Simulation summary

| Crystal | Symmetry | Case | Method | Remark | Result | expt. |
|---|---|---|---|---|---|---|
| trigonal Mg2CdZn3O6(10-10) | P31m | 9.9 Å slab | DFT (PBEsol) | - | ionization potential 5.8 eV | - |
| indium phosphide (InP) | - | - | PBE0 | - | computed band gap 1.9 eV | band gap = 1.34 eV (zincblende, 300 K, direct) |
| orthorhombic cobalt monoboride (CoB) | Pnma | (100) surface, 12.7 Å slab | DFT (PBEsol) | doubtful | density of states within about 0.2 eV of the Fermi level 0.494 states/eV per atom | - |
| cubic silicon (Si) | Ia-3 | - | DFT (PBEsol) | - | volume 18 Å³ per atom | volume = 18.26 Å³/atom (diffraction) |